First-principles data

1. AlBAs2 (Pmm2): rSCAN harmonic mean of the directional hole effective masses 0.487 m₀
2. InGa3Al2P6 (P-4m2): PBE0@PBE theoretical smallest direct gap 2.783 eV
3. W5S6Se4 (Cm), (001) in-plane biaxial strain of -1.6%: DFT-LDA harmonic mean of the directional hole effective masses 0.751 m₀
4. Bi2ZrWO8 (C2), (010) in-plane biaxial strain of -2.4%: DFT (PBEsol) maximum first-shell bond length around zirconium 2.267 Å, relative change in the (010) interplanar spacing 2.428 %
5. WMoS6 (P4mm): vdW-DF-cx (remark: doubtful: it relaxed to a cell whose proportions differ from the given one's by over 8%) electronic DOS in a window of about ±0.2 eV centered on the Fermi energy 0.279 states/eV per atom
6. VNbO4 (Cmmm), (001) in-plane biaxial strain of +1%: DFT (PBEsol) maximum first-shell bond length around vanadium 1.989 Å, relative change in the (001) interplanar spacing -0.896 %
7. Li6Hf2O7 (C2/c), (001) in-plane biaxial strain of +3%: DFT (PBE) mean atomic volume 10.9 Å³/atom
8. Pb2ZrSnSe6 (Cm), +1.5% shear deformation between [100] and [010]: DFT (PBEsol) harmonic mean of the directional hole effective masses 0.815 m₀, strain-induced change in total energy 0.232 meV/atom, shear stress component 0.161 GPa
9. HgCd7S6Se2 (Cm): Stillinger-Weber (force field) mean atomic volume 25.6 Å³/atom
10. TaCuIrCo (Pmmm): DFT (PBE) mean atomic volume 13.6 Å³/atom
11. In2Cr4O9 (Pbam): PBE+U mean atomic volume 12.4 Å³/atom
12. LaAs (lanthanum arsenide) (P6_3/mmc), hexagonal wurtzite as starting point: RPBE theoretical electronic band gap 0.30 eV
13. Ru4GeSi3 (P2_1): SevenNet-l3i5 (machine-learned potential) bulk modulus B 145 GPa
14. NiHgF3 (Pm-3m): DFT (PBEsol) electronic DOS in a window of about ±0.2 eV centered on the Fermi energy 0.521 states/eV per atom, spin polarization around the Fermi energy -11.08 %, largest on-site spin moment 1.676 μ_B
15. Co (Fm-3m): LDA (VWN) total magnetic moment per atom 1.62 Bohr magnetons per atom; vs expt.: net moment = 1.75 μB/atom (extrapolated to 0 K, by extrapolation from cubic alloys)
16. B1 indium(III) nitride: revTPSS (remark: doubtful) electronic DOS in a window of about ±0.2 eV centered on the Fermi energy 0.012 states/eV per atom
17. AgIn (R-3m), +3% biaxial (0001) strain at constant perpendicular cell length: PET-MAD-S 1.6 (machine-learned potential) strain-induced change in total energy 11.62 meV/atom, mean in-plane stress σ∥ (positive = tensile) 2.905 GPa
18. La2YLuO6 (Pm): DFT (PBE) theoretical electronic band gap 3.98 eV
19. V6Cu2CO (P4/mmm): DFT (PBE) mean atomic volume 12.1 Å³/atom
20. Pt3S2Se4 (C2/m), -1.6% uniaxial strain parallel to [010]: rev-vdW-DF2 maximum first-shell bond length around sulfur 2.416 Å, ⟨ε⊥⟩ 0.821 %
21. CrS2 (P-3m1): DFT-LDA (remark: doubtful: the cells may be in different spin or electronic states, so their differences needn't come from the stated change) total magnetic moment per atom 0.68 Bohr magnetons per atom
22. AlB3N4 (Imm2), under an applied pressure of 4 GPa: PBE+D3(BJ) mean atomic volume 9.4 Å³/atom
23. Li7Mn4CoO12 (C2), (001) in-plane biaxial strain of +1%: PBE0 (remark: not the ground state) total magnetic moment per atom 0.58 Bohr magnetons per atom
24. InAl3N4 (P3m1): PET-OMat-S (machine-learned potential) mean atomic volume 11.9 Å³/atom
25. Ge2PBr, two-dimensional structure, +1% equibiaxial in-plane strain: DFT (PBEsol) lowest optical phonon frequency at Γ (imaginary shown as negative) 41.92 cm^-1
26. Ge2Sb2Te5 (GST-225) (P-1), P-1 ordered phase, 61% dissimilar pairs: PET-MAD-S 1.6 (machine-learned potential) ΔE relative to the Cm configuration 10.19 meV/atom
27. zinc blende boron phosphide (F-43m), +2.25% biaxial (001) strain at constant perpendicular cell length: r2SCAN+D3(BJ)-ATM lowest optical phonon frequency at Γ (imaginary shown as negative) 787.6 cm^-1, mean electronic dielectric constant ε∞ 8.777; vs expt.: unstrained BP (zinc-blende, F-43m): electronic permittivity = 8.2
28. K2TaNbO6 (R3m), under an applied pressure of 4 GPa: MACE-MPA-0 (machine-learned potential) mean atomic volume 13.0 Å³/atom
29. W2MoO9 (Cmmm), (001) in-plane biaxial strain of +0.5%: MACE-MPA-0 (machine-learned potential) mean atomic volume 15.8 Å³/atom
30. ZrSn3S8 (R-3m): DFT (PBE) harmonic mean of the directional hole effective masses 1.026 m₀, Voigt–Reuss–Hill shear modulus 22.56 GPa, E_Hill 56.09 GPa, stiffness matrix element C11 71.40 GPa, stiffness matrix element C12 21.00 GPa
31. TaNbCN (P3m1), +1% uniaxial strain parallel to [1-100]: DFT (PBEsol) theoretical electronic band gap 0.00 eV
32. zinc blende gallium bismuthide: DFT (PBEsol) electronic DOS in a window of about ±0.2 eV centered on the Fermi energy 0.108 states/eV per atom, Voigt–Reuss–Hill shear modulus 21.27 GPa, E_Hill 54.60 GPa, stiffness matrix element C11 60.89 GPa, stiffness matrix element C12 32.67 GPa, stiffness matrix element C44 27.99 GPa